Computed values

Cu2CdSiS4 (space group I-42m, tetragonal) by GW (G₀W₀@r2SCAN) => calculated band gap 2.3 eV; vs experiment: Cu2CdSiS4 (wurtz-stannite, Pmn21): band gap 2.45 eV (300 K, indirect)
chalcopyrite copper gallium telluride by GW (G₀W₀@r2SCAN) => calculated band gap 1.4 eV; vs experiment: band gap 1.24 eV (chalcopyrite, direct)
AgCuAl2Te4 (space group I-4, tetragonal) by GW (G₀W₀@r2SCAN) => calculated band gap 2.3 eV
K2Fe2Br7 (space group P-1, triclinic) by HSE06 => calculated band gap 2.1 eV
Ca6ON2F3 (space group C2/m, monoclinic) by HSE06 => calculated band gap 1.3 eV
CuHg2GaSe4 (space group I-42m, tetragonal) by GW (G₀W₀@HSE06) => calculated band gap 0.7 eV
AgCuGa2O4 (space group P-6m2, hexagonal) by GW (G₀W₀@r2SCAN) => calculated band gap 1.6 eV
Ag7AsS6 (space group P213, cubic), on the r2SCAN structure by G₀W₀@r2SCAN => calculated band gap 1.7 eV
chalcopyrite silver indium telluride by GW (G₀W₀@r2SCAN) => calculated band gap 1.1 eV; vs experiment: band gap 0.96 eV (chalcopyrite)
LiPtTeO6 (space group P-31c, trigonal) by HSE06 => calculated band gap 0.2 eV
KPbFeOF6 (space group P21/m, monoclinic) by HSE06 => calculated band gap 4.1 eV
Ba2SrSbO6 (space group Fm-3m, cubic) by HSE06 => calculated band gap 0.2 eV
SrNiN (space group P42/mmc) by HSE06 => calculated band gap 0.2 eV
honeycomb lithium iridate by optB88-vdW => calculated band gap 0.3 eV; vs experiment: band gap 0.34 eV (optical conductivity onset)
CuInGeSe4 (space group I-4) by GW (G₀W₀@r2SCAN) => calculated band gap 1.8 eV; vs experiment: CuInGeSe4 (tetragonal): band gap 1.26 eV
Li6AgBr8 (space group Fm-3m) by HSE06 => calculated band gap 0.2 eV
LaFeAsO (space group P4/nmm) by HSE06 => calculated band gap 1.3 eV
LiCr3Cl8 (space group R-3m, rhombohedral) by HSE06 => calculated band gap 0.2 eV
Cs3Cu2MnCl9 (space group P-3m1) by HSE06 => calculated band gap 0.7 eV
MgGaF6 (space group Fm-3m, cubic) by HSE06 => calculated band gap 0.2 eV
gurimite (barium orthovanadate), on the r2SCAN structure by G₀W₀@PBE => calculated band gap 5.9 eV; vs experiment: band gap 3.57 eV (powder, UV-vis diffuse reflectance)
Cr2AsO6 (space group P42/mnm, tetragonal) by HSE06 => calculated band gap 1.0 eV
FeAsP (space group P21/c, monoclinic) by GW (G₀W₀@r2SCAN) => calculated band gap 0.6 eV
NaLiCe2S4 (space group Imma, orthorhombic) by HSE06 => calculated band gap 2.5 eV